Computed values

Ir2SnSi (Pmmn) | DFT-r2SCAN | width of the energy window where the principal components of Re ε differ in sign 0.00 eV | CIELAB chroma C*ab 3 | lightness L* 76 | a* value 0.00 | CIE b* 3 | lowest of the three principal plasma energies 4.35 eV
orthorhombic TaNb2Au (Cmmm, orthorhombic) | DFT-r2SCAN | charge-current spin polarization Pj (majority spin positive) 0.00 % | minimum plasma frequency over all directions 4.56 eV | largest principal plasma frequency 5.87 eV | resistivity–mean free path product 10.2 10⁻¹⁶ Ω m² | (ρλ)_min (best transport axis) 7.8 10⁻¹⁶ Ω m² | resistivity–mean free path product along the least favorable axis 15.1 10⁻¹⁶ Ω m²
tetragonal MgZnSi2P4 (I-4, tetragonal) | HSEsol | high-frequency dielectric constant ε∞ 8.30 | lowest optical phonon frequency at Γ 110 cm⁻¹ | highest zone-centre vibrational frequency including the LO shift 531 cm⁻¹
ilmenite sodium antimonate (R-3, rhombohedral) | HSE06+D3 | mean atomic volume 12.5 A^3/atom [experimental value: volume 12.92 Å³/atom (diffraction)]
Sc3PdGa3 (C2/m) | anisotropic Eliashberg theory in r2SCAN | anisotropic Eliashberg Tc (r2SCAN, with any spin-orbit correction) 0.0 K
chalcopyrite-type CuPN2 | a photodiode's simulation (drift-diffusion, with HSE06's gap and carriers and r2SCAN's spectrum) (remark: for evenly absorbed light, since the calculation absorbs none) | photodetector bandwidth 4.25 GHz | photocurrent density at saturation 824.1 A/cm²
orthorhombic Mn2VO5 (Pnma, orthorhombic), gap: HSE06, wavelength: 193, period: 100, width: 30, height: 150 | r2SCAN with the gap of HSE06, with independent particles | index of refraction of the film at 193 nm 2.21 | film extinction coefficient at 193 nm 1.04
triclinic Ge(OH)Br (P-1, triclinic) | an optimally tuned hybrid (PBE-based) | tuned percentage of short-range HF exchange 38.7 % | spread of the Wannier function used for tuning 1.90 Å²
Cu2Al2Te3Se (C2) | AMSET without the carriers' screening of phonons (r2SCAN's bands fitted to HSE06's, with spin-orbit coupling) | hole mobility at 600 K (AMSET) 54 cm²/Vs | peak thermoelectric power factor (PF) for holes calculated with AMSET at 600 K 20.2 μW/(cm K²) | S (AMSET, p = 10¹⁹ cm⁻³, T = 600 K) 381 μV/K | figure of merit zT at 600 K and optimal hole doping, using an assumed value of κl 0.73 | hole drift mobility along the second-best axis at T = 600 K from AMSET 49 cm²/Vs | hole POP scattering rate at 600 K (undoped crystal) 49.4 per ps
tetragonal Al11S16 (P-4m2, tetragonal) | DFT-r2SCAN | heat of formation -1.21 eV/atom
chalcopyrite AgInS2 (I-42d), (312) surface | r2SCAN+rVV10 | E_surf 0.67 J m⁻²
tetragonal Gd2Ni2O5 (P4/mmm, tetragonal) | r2SCAN+U | largest atomic magnetic moment 6.96 μ_B | saturation magnetization 0.00 T | E(lowest non-FM order) − E(FM) -92 meV per magnetic atom
hexagonal Tb2RhAl3 (P6_3/mmc, hexagonal), (11-22)-oriented surface | DFT-r2SCAN | work function Φ 3.58 eV
monoclinic Ca2PdCu (P2_1/m, monoclinic) | DFT-r2SCAN | r2SCAN plasma frequency 4.29 eV | r2SCAN square-wire resistivity ρ (w = 8 nm, T = 300 K) 15.0 micro-ohm cm | ρph(77 K) from Ziman's resistivity formula 1.70 micro-ohm cm | r2SCAN Drude scattering time τ at 300 K 29.2 fs | phonon-limited temperature coefficient of resistivity α (r2SCAN, 300 K) 0.351 % per K | r2SCAN electrical resistivity anisotropy ratio (max/min) 2.78
Mn2PdS4 (Fd-3m) | DFT-r2SCAN | K0 81 GPa
MnFe4 (Fmmm), (101) surface | DFT-r2SCAN | E_surf 2.12 J m⁻²